* NbMn3Al9 (P63/mmc, no. 194): DFT (r2SCAN) net moment 0.00 μB/atom
* Ti3NbAs2 (Pmm2, no. 25): DFT (r2SCAN) net moment 0.00 μB/atom
* ScTiN2 (P4/mmm): DFT (r2SCAN) net moment 0.00 μB/atom
* SrAgAl (P-6m2, no. 187): DFT (r2SCAN) net moment 0.00 μB/atom
* Sc2TcO5 (C2/c): DFT (r2SCAN) net moment 0.00 μB/atom
* Mn2Pd6B (P4/mmm): DFT (r2SCAN) net moment 1.03 μB/atom
* rock-salt ZrC (Fm-3m): DFT (r2SCAN) net moment 0.00 μB/atom
* Ag5(BF4)2F4 (P-1, no. 2): DFT (r2SCAN) (remark: the magnetic order is undecided) net moment 0.05 μB/atom
* Ti3MoN5 (C2/m): DFT (r2SCAN) (remark: the magnetic order is undecided) net moment 0.02 μB/atom
* Y3Pt4Ge4 (Immm, no. 71): DFT (r2SCAN) net moment 0.00 μB/atom
* SrZr3N3S2F (Amm2, no. 38): DFT (r2SCAN) net moment 0.00 μB/atom
* Ba2SrNb2As4 (Pmn21): DFT (r2SCAN) net moment 0.00 μB/atom
* Sc2Mn3Fe (P63/mmc): DFT (PBEsol) net moment 0.24 μB/atom
* YBi2SbTe6 (P21/c, no. 14): r2SCAN+rVV10 net moment 0.00 μB/atom
* W3MnCo4B4 (Pm): DFT (r2SCAN) net moment 0.00 μB/atom
* Lu2MoO6 (C2/c, no. 15): DFT (r2SCAN) net moment 0.00 μB/atom
* La2BiS5 (P-1): r2SCAN+rVV10 net moment 0.00 μB/atom
* GeWTe3 (P-1, no. 2): r2SCAN+rVV10 net moment 0.00 μB/atom
* CuFeO2 (Pna21, no. 33): r2SCAN+U net moment 0.00 μB/atom; vs experiment: CuFeO2 (delafossite, rhombohedral, R-3m): saturation moment per atom = 1.25 μB (powder, in a saturating field, 8 K, pulsed-field magnetization)
* SrCrCoPdP3 (P4mm, no. 99): DFT (r2SCAN) net moment 0.00 μB/atom
* SrSc3As3 (P4/mmm, no. 123): DFT (r2SCAN) (remark: the magnetic order is undecided) net moment 0.08 μB/atom
* VCo3Be2 (P-3m1, no. 164): DFT (r2SCAN) net moment 0.00 μB/atom
* AlSbO3 (P4/nmm, no. 129): r2SCAN+rVV10 net moment 0.00 μB/atom
* SrNb2O5 (I4/mmm): DFT (r2SCAN) net moment 0.00 μB/atom